Computed values

| Compound | Space group | System | experiment | Theory | Remark | Volume [Å^3/atom] |
|---|---|---|---|---|---|---|
| Y$_{2}$ScZn | P4mm | - | - | HSE06 hybrid DFT | - | 26 |
| cubic BAs | - | (110) biaxial strain, ε = +1% | unstrained BAs (F-43m): volume = 13.63 Å³/atom (diffraction) | HSE06 hybrid DFT | - | 14 |
| AlGa$_{3}$O$_{6}$ | Cm | - | - | DFT (PBEsol) | - | 10 |
| Ge2BiGaTe5 | Cm | - | - | DFT (PBEsol) | - | 30 |
| VFeSb | F$\bar{4}$3m | [001] axis strained uniaxially by +0.5% | - | r2SCAN meta-GGA | - | 16 |
| Y5Ga | P4/mmm | - | - | DFT (PBEsol) | - | 28 |
| Al$_{3}$B$_{2}$P$_{5}$ | Imm2 | - | - | r2SCAN meta-GGA | - | 17 |
| Li$_{3}$NbO$_{4}$ | C2/m | - | volume = 9.39 Å³/atom (20 K, diffraction) | DFT-LDA | - | 9 |
| Lu2Sn2O7 | C2/m | - | - | r2SCAN+D3(BJ)-ATM | - | 15 |
| MoNiAl | Imma | - | - | r2SCAN+rVV10 | - | 13 |
| Rb6OTe2 | P-3m1 | - | - | r2SCAN meta-GGA | - | 37 |
| CdBiO2I | I4mm | - | - | SOGGA11 | - | 20 |
| Cd$_{2}$Hg$_{3}$S$_{5}$ | R3m | - | - | HISS | - | 25 |
| Nb4AsP3 | C2 | - | - | r2SCAN meta-GGA | - | 16 |
| AlB$_{2}$N$_{3}$ | P3m1 | at a pressure of 3 GPa | - | DFT (PBEsol) | - | 7 |
| YScTe | P4/nmm | - | - | DFT (PBEsol) | - | 24 |
| Sr$_{2}$SiO$_{4}$ | I4/mmm | - | - | rigid-ion Morse (force field) | - | 12 |
| NiCuIn4 | P4/mmm | at 6 GPa | - | TM | - | 19 |
| NaLiO$_{2}$ | P$\bar{6}$m2 | - | - | r2SCAN+D3(BJ)-ATM | - | 11 |
| Ac2SeSTe | No. 156 | - | - | DFT (PBEsol) | - | 33 |
| CoFBr | P2$_{1}$/m | - | - | BEEF-vdW | - | 20 |
| ZrCuSn | P6$_{3}$mc | - | - | PET-OMAD-S (machine-learned potential) | - | 18 |
| GaIn$_{3}$As$_{4}$ | P2/m | - | - | DFT-LDA | - | 21 |
| alpha-W$_{2}$C | P$\bar{3}$m1 | - | - | BEEF-vdW | - | 13 |
| Mg3Hf2ZrO9 | Cmmm | - | - | r2SCAN meta-GGA | - | 14 |
| Pb$_{2}$ZnO$_{2}$Br$_{2}$ | C2/m | - | - | DFT-LDA | - | 20 |
| Ti2Mo2N3 | I4/mmm | - | - | DFT (PBEsol) | - | 10 |
| Mg$_{2}$SiSe$_{4}$ | I$\bar{4}$2m | - | - | MS-PBEl | - | 28 |
| Na$_{2}$O | P4$_{2}$/mnm | - | Na2O (Fm-3m): volume = 14.25 Å³/atom (diffraction) | PET-OMAD-S (machine-learned potential) | - | 17 |
| MgZn$_{4}$SSe$_{4}$ | R3m | - | - | DFT (PBEsol) | - | 22 |
| AuCa | Cmcm | - | - | BEEF-vdW | doubtful: it relaxed to a cell whose proportions differ from the given one's by over 8% | 30 |
| BaSb$_{2}$O$_{6}$ | C2/m | - | BaSb2O6 (P-31m): volume = 15.59 Å³/atom (294 K, diffraction) | HISS | - | 16 |